First-principles data

| crystal | space group | case | experiment | method | remark | result |
|---|---|---|---|---|---|---|
| Gd3Al | Pm-3m | - | - | r2SCAN | - | compression modulus 48 GPa |
| Mo5Ta6Ti | Cmmm, #65 | - | - | r2SCAN | - | mass density 13.32 g cm⁻³; decomposition energy (negative if stable) 19 meV atom⁻¹; cohesive energy (E_coh) 6.87 eV per atom; DOS at EF 0.91 per eV per atom |
| YTa7O19 | P-6c2 | - | - | r²SCAN, of the electrons alone, at long wavelengths | - | refractive index n 2.249; optical birefringence 0.061 |
| Ba2La2Se5 | Cmcm, #63 | - | - | r²SCAN+rVV10 | - | V/N 33.5 Å³/atom |
| ErLiTe2 | P-421m, #113 | - | - | r²SCAN+rVV10 | - | mass density 6.12 g cm⁻³; decomposition energy (negative if stable) 45 meV atom⁻¹ |
| TlSbTe2 | R-3m | - | - | HSE06 | - | calculated Eg^dir 0.33 eV; calculated band gap with SOC 0.00 eV |
| Hg4Te3Se | Pmn21 | (120) surface | - | r²SCAN+rVV10 | perhaps lowered by a distortion | surface energy γ 0.22 J m⁻² |
| Ni3Se8 | R-3 | - | - | PBEsol | - | heat of formation -0.24 eV per atom |
| Hg3BeSe4 | I-42m | - | - | HSE06 with spin-orbit coupling where it matters, averaged at 300 K, over all directions | - | average hole effective mass (HSE06) 0.60 m_e |
| InLiO8W2 | C2/c, #15 | - | - | r2SCAN | - | electronic contribution to the dielectric constant from r2SCAN 4.36 |
| Cd7Cu16NiO32 | I-4, #82 | - | - | r²SCAN+U | the magnetic order is undecided | highest magnetic moment on any atom 1.76 Bohr magnetons; saturation magnetization 0.04 T; magnetic energy difference ΔE = E_other − EFM (lowest-energy other order) 0.0 meV per magnetic atom |
| Ge3N4 | P31c | - | - | HSE06 | - | calculated VBM–CBM gap 3.86 eV |
| Ca3Pt2Ga2 | Pbcm | - | - | r2SCAN | - | mass density 6.91 g cm⁻³; decomposition energy (negative if stable) -32 meV atom⁻¹; cohesive energy (E_coh) 4.26 eV per atom; DOS at EF 0.37 per eV per atom |
| Si4Y5 | Pnma, #62 | - | - | r2SCAN | the magnetic order is undecided | highest magnetic moment on any atom 0.26 Bohr magnetons; saturation magnetization 0.13 T; Fermi-level spin polarization magnitude 8 %; magnetic energy difference ΔE = E_other − EFM (lowest-energy other order) 2 meV per magnetic atom |
| Ca2Li4MgN6Si2 | C2/m, #12 | - | - | r²SCAN+rVV10 | - | mass density 2.85 g cm⁻³; decomposition energy (negative if stable) -12 meV atom⁻¹; cohesive energy (E_coh) 4.59 eV per atom |
| SSn3Zr5(11-22) surface | P63/mcm, #193 | - | - | r2SCAN | - | surface energy γ 1.43 J m⁻² |
| AgAs3Ge12Si16 | P1, #1 | - | - | r2SCAN | - | rigidity modulus 55 GPa; Young's modulus 134 GPa |
| N2Sn2Th3 | C2/m, #12 | - | - | r²SCAN+rVV10 | - | rigidity modulus 46 GPa; Young's modulus 117 GPa |
| Hf4NO | P2/m, #10 | - | - | r²SCAN+rVV10 | - | heat of formation -1.68 eV per atom |
| GeIn4La3(112) surface | I4/mcm, #140 | - | - | r²SCAN+rVV10 | - | surface energy γ 1.04 J m⁻² |
| SbSc3Se2(131) surface | C2/c, #15 | - | - | r2SCAN | - | surface energy γ 0.47 J m⁻² |
| MgRu2Si | Fm-3m, #225 | - | - | r2SCAN | - | V/N 13.2 Å³/atom |
| Cu3NbS2Te2 | Cmm2, #35 | - | - | r2SCAN | - | mass density 5.33 g cm⁻³; decomposition energy (negative if stable) 15 meV atom⁻¹; cohesive energy (E_coh) 4.11 eV per atom |
| Ca5Si3 | I4/mcm, #140 | - | volume 27.13 Å³/atom (diffraction) | r2SCAN | - | V/N 26.9 Å³/atom |